Mo2W4NbTa (P-4m2, No. 115) by DFT-PBEsol => D(E) averaged from about 0.4 eV below to about 0.4 eV above E_F 0.439 states/eV per atom
CeH2P2O6, Ta substituting for Ce in a sheet, 1 in 4 by DFT-PBEsol => vacuum work function 4.6 eV
Ni3Bi2Se2 (I213), P substituting for Se, 1 in 8 by DFT-r2SCAN => D(E) averaged from about 0.4 eV below to about 0.4 eV above E_F 0.360 states/eV per atom
Bi3SbGa2Te9 (Cm, No. 8), atomically thin sheet, 2L by r2SCAN+rVV10 => energy of cleavage 0.3 J/m²
Ga2S3 (Cmc21), sheet, 1 layer by HISS => calculated minimum direct band gap 3.451 eV, hole effective mass m_h* harmonically averaged over directions 0.568 m_e; vs experiment: bulk Ga2S3 (monoclinic, Cc): band gap = 3.05 eV (single crystal, 300 K, thermoreflectance)
CeC2 (cerium dicarbide), (110) thin film, roughly 10 Å in thickness, outermost Ce sites occupied by Ca by DFT-HSE06 => D(E) averaged from about 0.2 eV below to about 0.2 eV above E_F 0.092 states/eV per atom, spin polarisation near the Fermi level -1.65 %, largest on-site spin moment 0.885 μB
MnCr5Si2 (P-4m2, No. 115) by DFT-r2SCAN => D(E) averaged from about 0.4 eV below to about 0.4 eV above E_F 0.718 states/eV per atom
Ni2TiLaGe2 (P-3m1, No. 164) by SevenNet-l3i5 (machine-learned potential) => bulk modulus K 115 GPa
A15 PdV3, Ga atom occupying a vanadium lattice site, 1/24 substitution by DFT-HSE06 => D(E) averaged from about 0.4 eV below to about 0.4 eV above E_F 0.767 states/eV per atom
(001) Ni3Rh2 surface (Immm, No. 71), film thickness 12.8 Å by HSE12s (remark: doubtful: it includes the strain energy of another functional's geometry) => E_surf 0.8 J/m²
NiN2S2 (C2/m, No. 12), neutral N vacancy, 35-site supercell, all Δμ = 0 relative to the elemental phases by DFT (LDA) (remark: doubtful: it includes the strain energy of another functional's geometry) => formation energy 2.3 eV
(010) Sc6AsS5 surface (C2/m, No. 12), film thickness 16.5 Å by DFT-HSE06 (remark: doubtful: it includes the strain energy of another functional's geometry) => E_surf 1.0 J/m²
(311) CaF2-type nickel disilicide surface, film thickness 4.9 Å by optPBE-vdW (remark: doubtful: it includes the strain energy of another functional's geometry) => E_surf 1.4 J/m²
(001) beta-Cu4Ti surface, film thickness 19.2 Å by vdW-DF-cx => vacuum work function 4.6 eV
(010) GaMg2Ge surface (P2_1/m, No. 11), film thickness 4.0 Å by DFT (LDA) => D(E) averaged from about 0.2 eV below to about 0.2 eV above E_F 0.203 states/eV per atom
Cu2FeGeSe4 (Fmm2) by BEEF-vdW => D(E) averaged from about 0.4 eV below to about 0.4 eV above E_F 0.331 states/eV per atom, largest on-site spin moment 3.016 μB
TiZrN2 (P4mm, No. 99), P atom occupying a N lattice site (site 3 of 6), 1/24 substitution by DFT-HSE06 => D(E) averaged from about 0.4 eV below to about 0.4 eV above E_F 0.326 states/eV per atom
Ga2Nb3C (P4_132, No. 213), W atom occupying a Nb lattice site, 1/12 substitution by DFT-r2SCAN => lattice parameter a 7.039 Å, average distance from the impurity site to the 2 nearest atoms 2.152 Å, ΔV_atom/V_atom -0.775 %
Zn2Au2Pt3Pd (I4mm, No. 107) by SG4 (remark: doubtful: it includes the strain energy of another functional's geometry) => enthalpy of mixing ΔH_mix from the P4/mmm end members Pd2AuZn and Pt2AuZn -0.337 meV per atom
Sn2Se3 (R-3m) by HSE06+D3(BJ) => D(E) averaged from about 0.4 eV below to about 0.4 eV above E_F 0.335 states/eV per atom
HfAg (P4/nmm), (001) surface, 19.6 Å film by DFT-HSE06 => D(E) averaged from about 0.2 eV below to about 0.2 eV above E_F 0.573 states/eV per atom
copper(II) molybdate-III (P-1, No. 2), F atom occupying an O lattice site (next to 1 Cu and 1 Mo), 1/16 substitution by DFT-r2SCAN (remark: not the ground state) => ΔE_sub -1.1 eV
Bi2CuCsS4 (P2_1/m, No. 11), Se atom occupying a S lattice site (next to 4 Bi), 1/16 substitution by DFT-HSE06 => average distance from the impurity site to the 4 nearest atoms 2.995 Å
In4TlI5 (Immm, No. 71), neutral In vacancy (site 1 of 2), supercell size: 30 atoms by DFT-HSE06 => calculated widest gap in the density of states around E_F 1.912 eV, calculated gap between the highest occupied and lowest unoccupied levels 0.000 eV